[PBEsol] Ni4InSn7 (space group P-43m, cubic): average volume per atom = 19.7 Å^3/atom
[Stillinger-Weber (force field)] Zn4SSe3 (space group P-4m2, tetragonal): average volume per atom = 22.1 Å^3/atom
[HSE06] TaVWRu (space group P4mm), -1.5% uniaxial strain along [110]: average volume per atom = 14.9 Å^3/atom
[HSE06+D3(BJ)] BiScSb2S6 (space group R3m): average volume per atom = 22.8 Å^3/atom
[rMS-RPBEl] B11 TiAu (space group P4/nmm): average volume per atom = 16.8 Å^3/atom [expt.: TiAu (Pm-3m): volume 17.23 Å³/atom (diffraction)]
[PBEsol] Y4InAl2N7 (space group R3m, rhombohedral): average volume per atom = 12.3 Å^3/atom
[vdW-DF2] W3Se4Te2 (space group P-3m1): average volume per atom = 25.7 Å^3/atom
[PET-MAD-S 1.6 (machine-learned potential)] In2Al2AsP3 (space group R3m, rhombohedral): average volume per atom = 23.6 Å^3/atom
[optB88-vdW] InAlO3 (space group P21/m): average volume per atom = 13.1 Å^3/atom
[optB86b-vdW] Mg4CuGa (space group I422): average volume per atom = 19.0 Å^3/atom
[vdW-DF-cx] H2AlCoO4 (space group Cm, monoclinic): average volume per atom = 7.8 Å^3/atom
[PBEsol] La6InSn3 (space group Pmm2, orthorhombic): average volume per atom = 30.9 Å^3/atom
[HSE06] LaRhSiN (space group P4/nmm, tetragonal): average volume per atom = 16.2 Å^3/atom
[HSE06] W4Ti2C3Si3 (space group P3m1, trigonal): average volume per atom = 12.5 Å^3/atom
[PBEsol] Cs4SiGeS6 (space group Cm): average volume per atom = 32.8 Å^3/atom
[r2SCAN] InAl3As4 (space group P3m1, trigonal): average volume per atom = 24.2 Å^3/atom
[LDA] cadmium silicon phosphide (CdSiP2) (space group I-42d, tetragonal): average volume per atom = 20.4 Å^3/atom
[PET-OMat-S+D3(BJ) (machine-learned potential)] gallium phosphide (GaP) (space group P4_2/mnm, tetragonal): average volume per atom = 21.3 Å^3/atom [expt.: GaP (F-43m): volume 20.24 Å³/atom (diffraction)]
[revTPSS] Sr2BeN2 (space group I4/mmm, tetragonal): average volume per atom = 17.3 Å^3/atom
[PET-OMAD-S (machine-learned potential)] Sc2SbAs (space group P4/mmm, tetragonal): average volume per atom = 22.2 Å^3/atom
[r2SCAN] InGa2AlP3Sb (space group Cm, monoclinic): average volume per atom = 23.7 Å^3/atom
[PBEsol] FeCo2AlC (space group P4/mmm, tetragonal), (100)-plane biaxial strain: -1%: average volume per atom = 9.8 Å^3/atom
[HSE06] CsCl-type LaCd (space group Pm-3m): average volume per atom = 30.8 Å^3/atom [expt.: volume 29.89 Å³/atom (diffraction)]
[PET-MAD-S 1.6 (machine-learned potential)] C15 TaV2 (space group Fd-3m, cubic), (111)-plane biaxial strain: -1.6%: average volume per atom = 14.6 Å^3/atom [expt.: unstrained TaV2 (Fd-3m): volume 15.29 Å³/atom (diffraction)]